First-principles data

r2SCANh run on HfTaN₃ (space group Pnma) finished: volume per atom = 10.4 Å³ per atom
DFT-r2SCAN run on ZrRuO₄ (space group P2₁2₁2) finished: volume per atom = 11.6 Å³ per atom
DFT-PBEsol run on Nb₈Fe₁₅Ru (space group R-3m) finished: volume per atom = 12.7 Å³ per atom
DFT-r2SCAN run on rubidium polyphosphate (space group Cmcm) finished: volume per atom = 16.4 Å³ per atom; vs experimental value: RbPO3 (P21/c): volume = 16.50 Å³/atom (diffraction)